compound & space group & case & method & remark & result & experiment \\
\hline
wurtzite ZnO & P63mc & -3% biaxial strain in the (11-20) plane & rigid-ion Morse (force field) & - & E$_{strain}$ 8.462 meV atom⁻¹; average in-plane normal stress (+ tensile, − compressive) -3.417 GPa & - \\
Cu$_2$ZnSiSe$_4$ & I-4 & - & PET-OMat-S (machine-learned potential) & - & elastic tensor component C$_{44}$ 40.65 GPa; Hill-averaged Poisson ratio 0.298; polycrystalline longitudinal sound velocity 4.462 km/s; transverse sound velocity v$_t$ of the polycrystalline aggregate 2.393 km/s; θ$_D$^el 284.8 K & - \\
CdZnS$_2$ & P-6m2 & - & LDA & - & cell volume per atom 23 A^3/atom & - \\
NaMnF$_3$ & Pm-3m & - & PBEsol & not the ground state & formation energy -2.3 eV per atom & - \\
WMoN & I41md & +2% uniaxial strain along [110] & PET-MAD-S 1.6 (machine-learned potential) & - & E$_{strain}$ 4.721 meV atom⁻¹; uniaxial stress (tension positive) 6.146 GPa & - \\
Cd$_2$Sc$_2$AlGaO$_8$ & Pm & - & PBE & doubtful: it includes the strain energy of another functional's geometry & formation energy -2.3 eV per atom & - \\
YAlO$_3$ & I4/mcm & - & LDA (VWN) & doubtful & harmonic average of the effective mass of holes over crystal directions 0.975 m_e & - \\
MgZnSe$_2$ & P6$_3$mc & +3.6% (0001) biaxial strain, out-of-plane dimension fixed & PBE & - & E$_{strain}$ 21.45 meV atom⁻¹; average in-plane normal stress (+ tensile, − compressive) 3.574 GPa & - \\
Hg$_2$O & Pn-3m & - & PBEsol & - & cell length a 5.148 Å; mass per unit volume 10.16 g/cm³; average nearest-neighbor distance 2.229 Å & - \\
CsLaNi$_4$As$_4$ & C2/m & - & PBEsol & - & DOS near E$_F$ (about ±0.2 eV) 0.672 states/eV per atom & - \\
BaPbFeBiO$_6$ & F-43m & magnetic moments reversed on every other (111) plane & r2SCAN & - & maximum site-projected spin moment 2.862 Bohr magnetons & - \\
InScN$_2$ & P4/mmm & in the unit cell of YScN$_2$ & r2SCAN & - & computed energy gap 0.3 eV & - \\
ferroelectric LiNbO$_3$ & R3c & (11-20) in-plane biaxial strain of -3% & GLLB-SC & doubtful & effective mass of electrons 1.32 m_e & - \\
NaSnP & P63mc & - & RPBE & - & computed lowest direct band-gap energy E$_{dir}$ 0.831 eV & - \\
In$_2$GaAlN$_4$ & Cm & uniaxially strained by +2% along [100] & PET-OMat-S (machine-learned potential) & - & E$_{strain}$ 3.263 meV atom⁻¹; uniaxial stress (tension positive) 3.860 GPa & - \\
Pb$_2$TiSnO$_6$ & P4/mmm & - & SevenNet-l3i5 (machine-learned potential) & without LO-TO splitting & highest phonon wavenumber at q = 0 (without LO–TO splitting) 702 cm^-1 & - \\
WMn & R-3m & - & MACE-MPA-0 (machine-learned potential) & not the ground state & cell volume per atom 14 A^3/atom & - \\
CoRhAl6 & P-6m2 & - & PBE & - & computed energy gap 0.0 eV & - \\
cubic ZnIn2S4 & Fd-3m & - & PET-OMat-S (machine-learned potential) & - & cell volume per atom 22 A^3/atom & volume 21.21 Å³/atom (diffraction) \\
SnSi6C7 & I-4m2 & -1% biaxial strain in the (001) plane & PBE & - & E$_{strain}$ 2.826 meV atom⁻¹; average in-plane normal stress (+ tensile, − compressive) -4.015 GPa & - \\
Li2CdSiSe4 & I-4 & +2.4% biaxial strain in the (001) plane, other dimensions held & PBEsol & - & average nearest-neighbor distance 2.425 Å; shortest Se nearest-neighbour distance 2.299 Å; d$_{max}$ from Se to its first coordination shell 2.689 Å & - \\
Ga$_2$NP & P3m1 & -4.5% (0001) biaxial strain, out-of-plane dimension fixed & PBE & - & average nearest-neighbor distance 2.040 Å; shortest Ga nearest-neighbour distance 1.949 Å; d$_{max}$ from Ga to its first coordination shell 2.333 Å & - \\
AgInI$_2$ & - & ultrathin sheet, -1.6% uniaxial strain along the shortest lattice vector & MACE-MPA-0 (machine-learned potential) & - & E$_{strain}$ 0.485 meV atom⁻¹; uniaxial stress (tension positive) -0.191 N/m & - \\
cubic Si$_3$N$_4$ & - & - & PBE+D3 & - & computed lowest direct band-gap energy E$_{dir}$ 3.361 eV & band gap 4.8 eV (cubic spinel, powder, soft X-ray absorption and emission spectroscopy) \\